When orthorhombic Ba2TiSnO6 (barium titanium tin oxide) in Pmm2 is calculated with HSE06, the theoretical band gap Eg is 3.24 eV.
We ran PBE0@PBE on orthorhombic BaSnHf2O6 (barium tin hafnium oxide) in Amm2 (uniaxially strained by +1.5% along [100]) and found that its theoretical minimum direct energy gap is 5.187 eV.
When hexagonal intermetallic FeIr2Ni in P-6m2 (fixed FeCo2Ni cell) is calculated with revPBE, the theoretical band gap Eg is 0.00 eV.
When rutile SnO2 in P4_2/mnm is calculated with SevenNet-l3i5+D3(BJ) (machine-learned potential), the average volume per atom is 12.4 Å³/atom. Measurements on it find a volume of 11.92 Å³/atom (diffraction).
We ran PBE on BaSrZrTiO6 in Pmmm and found that its lattice parameter a is 4.116 Å, its lattice parameter b is 5.771 Å, its unit-cell edge length c is 5.775 Å, its mass density is 5.570 g/cc and its average nearest-neighbor distance ⟨dNN⟩ is 2.183 Å.
When monoclinic Sc4In3N7 (scandium indium nitride) in C2/m (+2% [010] uniaxial strain, lateral dimensions fixed) is calculated with PBE, the wavenumber of the lowest-lying optical phonon at the Brillouin zone centre (negative if imaginary) is 124.8 1/cm, the mean high-frequency relative permittivity is 9.746 and the long-wavelength index of refraction (isotropic average) is 3.122.
When orthorhombic B3Al2P3As2 in Imm2 is calculated with PBEsol (remark: doubtful: the gap is so narrow that the bands may be crossed or inverted), the theoretical band gap Eg is 0.06 eV.
When hexagonal NbWS4 (niobium tungsten sulfide) in P-6m2 (biaxially strained by +3% in the (0001) plane) is calculated with LDA, the density of electronic states g(E) within roughly 0.2 eV on either side of the Fermi level is 0.445 states/eV per atom.
When orthorhombic In3Ga2PAs4 in Imm2 (shear strain of +4.5% between the [001] and [010] directions) is calculated with HSE06, the theoretical band gap Eg is 0.46 eV.
We ran PBEsol on rhombohedral Hf4Zr3N7 (hafnium zirconium nitride) in R-3m (shear strain of +4.5% between the [0001] and [1-100] directions) and found that its density of electronic states g(E) within roughly 0.4 eV on either side of the Fermi level is 0.302 states/eV per atom, its energy difference ΔE with respect to the unstrained lattice is 15.04 meV/atom and its shearing stress (τ) is 9.203 GPa.
When Pb4SSe3 in P4/mmm is calculated with PBE, the average volume per atom is 29.2 Å³/atom.
When rhombohedral BiP (bismuth phosphide) in R3m is calculated with rVV10, the average volume per atom is 27.2 Å³/atom.
When triclinic intermetallic AlCu in P-1 (uniaxially strained by -1% along [001]) is calculated with r²SCAN, the distance from Al to its farthest first-shell neighbor is 3.056 Å and the mean transverse normal strain is 0.262 %.
When a sheet of As2Se3 (+1.2% uniaxial strain along the shortest lattice vector) is calculated with WC, the theoretical band gap Eg is 0.64 eV.
When trigonal In2Al4As4BiP in P3m1 (under 4.5 GPa) is calculated with r²SCAN+SOC, the density of electronic states g(E) within roughly 0.4 eV on either side of the Fermi level is 0.120 states/eV per atom.
We ran PBEsol on trigonal intermetallic IrCo2 in P-3m1 (uniaxially strained by -1.2% along [0001]) (remark: not the ground state) and found that its density of electronic states g(E) within roughly 0.2 eV on either side of the Fermi level is 1.326 states/eV per atom, its average vF is 3.209 10⁵ m/s, its spin polarisation in the vicinity of the Fermi level is -16.66 %, its largest atomic spin magnetic moment is 1.593 Bohr magnetons, its energy difference ΔE with respect to the unstrained lattice is 2.467 meV/atom and its σ_uniaxial (tensile > 0) is -5.291 GPa.
We ran PBEsol on monoclinic Ta3NbN4O4 in Cm (biaxially strained by -2% in the (100) plane) and found that its harmonic mean of the directional hole effective masses is 1.105 m0.
When LaH2F in P6/mmm (-1% uniaxial strain along [11-20]) is calculated with WC, the theoretical band gap Eg is 2.23 eV.
When LuAlO3 in Cm is calculated with PBE, the mass density is 7.325 g/cc, the average nearest-neighbor distance ⟨dNN⟩ is 1.921 Å, the lattice parameter a is 11.88 Å, the lattice parameter b is 3.198 Å, the unit-cell edge length c is 5.977 Å and the lattice parameter β (conventional cell) is 93.60 °. In experiments on LuAlO3 (perovskite, Pnma), the density is 8.34 g/cm³ (single crystal).
We ran PBE+D3(BJ) on BiTaSe4 in P-6m2 (-3% biaxial strain in the (0001) plane) and found that its lattice parameter a is 3.449 Å, its unit-cell edge length c is 13.43 Å, its mass density is 8.472 g/cc, its average nearest-neighbor distance ⟨dNN⟩ is 2.743 Å, its smallest first-neighbour distance of selenium is 2.602 Å and its distance from Se to its farthest first-shell neighbor is 2.884 Å.
We ran PBEsol on trigonal CoPt2Ni2Si4 (cobalt platinum nickel silicide) in P3m1 and found that its average volume per atom is 13.7 Å³/atom.
We ran PBE+D3(BJ) on monoclinic TaWSe4 (tantalum tungsten selenide) in C2/m (biaxially strained by -1.5% in the (100) plane) and found that its average volume per atom is 20.0 Å³/atom.
When monoclinic TaMoPt4Si6 (tantalum molybdenum platinum silicide) in Pm is calculated with LDA (remark: doubtful: it includes the strain energy of another functional's geometry), the ΔEf is -0.66 eV atom⁻¹.
When Ti4VN5 in Immm is calculated with rev-vdW-DF2, the density of electronic states g(E) within roughly 0.2 eV on either side of the Fermi level is 0.507 states/eV per atom.